According to PBE+D3(BJ), beta-Sn₃N₄ (remark: doubtful) has a second-order elastic constant C11 of 99.70 GPa, a second-order elastic constant C12 of 144.6 GPa, a second-order elastic constant C13 of 65.64 GPa, a second-order elastic constant C33 of 233.9 GPa and a second-order elastic constant C44 of 35.33 GPa.

Measurements on unstrained Na2O (Fm-3m) find a volume of 14.25 Å³/atom (diffraction). According to LDA, antifluorite Na₂O (uniaxial strain ε = +1.2% along [111]) has an atomic volume of 13 Å³ per atom.

In experiments on Al0.75Ga0.25N (alloy, wurtzite, P63mc), the band gap is 5.25 eV (film, 300 K, deep-UV photoluminescence). At the HSE06@PBE level, the aluminum gallium nitride Al₃GaN₄ (space group Pm3̄m, cubic) (at p = 3 GPa) shows a calculated min. direct gap of 3.348 eV.

According to PBE, Pb2MnHgO4 (space group P4/mmm) (remark: doubtful: the gap is so narrow that the bands may be inverted) has an electron effective mass of 0.43 m0.

According to PBE, the tantalum molybdenum sulfide TaMoS₄ (space group P6̄m2, hexagonal) (ε_biax = -1.2% in the (0001) plane) has a density of states within about 0.2 eV of the Fermi energy of 0.384 states/eV per atom.

According to PBEsol, the tantalum phosphide TaP (space group I4₁md, tetragonal) has an atomic volume of 15 Å³ per atom.

At the LDA level, Sn2ZrTiO6 (space group Pmm2) (+2% uniaxial strain along [001]) shows a calculated min. direct gap of 1.575 eV.

According to PBE, the iron cobalt gallium carbide Fe₃Co₃Ga₂C (space group P4mm, tetragonal) has a net spin moment of 0.8 μB per atom.

At the r2SCAN level, an ultrathin sheet of vanadium selenide VSe₂ shows a work function Φ of 5.3 eV.

According to HSE06@PBE, the gallium selenide Ga₆Se₇ (space group P2₁/m, monoclinic) has a calculated min. direct gap of 1.310 eV.

At the MACE-MPA-0 (machine-learned potential) level, SnSiGe₂ (space group R3m, rhombohedral) (ε_biax = +0.8% in the (0001) plane) shows a ΔE vs. the undeformed cell of 1.079 meV atom⁻¹ and a mean biaxial stress (tension positive) of 0.845 GPa.

Experimentally, MgTe (P63mc) has a volume of 32.42 Å³/atom (diffraction). At the PBE level, wurtzite MgTe (space group P6₃mc, hexagonal) (remark: doubtful) shows an atomic volume of 34 Å³ per atom.

At the LDA level, the strontium calcium vanadium oxide SrCaVO₄ (space group I4mm, tetragonal) shows a density of states within about 0.2 eV of the Fermi energy of 0.329 states/eV per atom, a spin polarisation of the electronic states near the Fermi level of 70.03 % and a highest spin moment of any atom of 0.531 μB.

At the PBE level, L12 AuNi₃ shows a ρ of 12.24 g/cm³, a mean nearest-neighbour (NN) spacing of 2.616 angstrom, a lattice constant a of 3.699 angstrom and an average of the 12 shortest interatomic distances from the Au site of 2.616 angstrom.

According to PBE, a sheet of WMoSe4 (on the lattice of WMoS4) has an ionization potential of 5.0 eV.

At the GFN1-xTB (tight binding) level, Ge₃C (space group P3̄m1, trigonal) shows a density of states within about 0.2 eV of the Fermi energy of 0.517 states/eV per atom.